Compound  Space group  System  Method  Remark  Result  measured
RhBiSe  P213  +1% biaxial strain in the (111) plane  HSE06  -  calculated smallest direct gap 1.046 eV; energy relative to the unstrained cell 2.477 meV/atom; mean in-plane stress, positive in tension 2.020 GPa  -
orthorhombic magnesium vanadium oxide MgV₂O₄  Cmcm, no. 63  ferromagnetic order  PBEsol  -  calculated band gap 0.00 eV  -
hexagonal rubidium ytterbium sulfide RbYbS₂  P6₃/mmc, no. 194  -  MACE-MPA-0 (machine-learned potential)  doubtful: it relaxed to a cell whose proportions differ from the given one's by over 8%  volume 29.7 Å³/atom  RbYbS2 (R-3m): volume = 26.11 Å³/atom (293 K, diffraction)
orthorhombic FePSe  Immm, no. 71  -  r²SCAN  doubtful: it includes the strain energy of another functional's geometry  formation energy 0.13 eV/atom  -
trigonal cadmium zinc selenide CdZn₂Se₃  P3m1, no. 156  -  PBEsol  -  formation energy -0.61 eV/atom  -
tetragonal copper silver selenide Cu₅AgSe  P4/mmm, no. 123  -  SevenNet-0 (machine-learned potential)  -  volume 14.6 Å³/atom  -
orthorhombic barium strontium rhodium hydride BaSrRhH₅  Imm2, no. 44  uniaxially strained by -2.4% along [100]  DD-PBE0  -  calculated band gap 0.97 eV  -
triclinic cadmium titanate  P-1, no. 2  at the lattice parameters of CuTiO₃  HSE06  -  calculated smallest direct gap 4.556 eV  unstrained CdTiO3 (Pnma): band gap = 2.8 eV (powder, diffuse reflectance)